We ran r²SCAN+D3(BJ) on copper(I) dicyanamide [Cmcm] and found that its b lattice parameter is 5.817 angstrom and its lattice constant c is 15.62 angstrom. As measured, it has a = 3.563, b = 6.111, c = 15.259 Å (293 K, powder X-ray diffraction, on the paper's own axes). When the (10-11) surface of PtAg intermetallic [P-3m1] (t_film = 9.3 Å) is calculated with DFT (LDA) (remark: doubtful: it includes the strain energy of another functional's geometry), the specific surface energy is 2.06 J/m².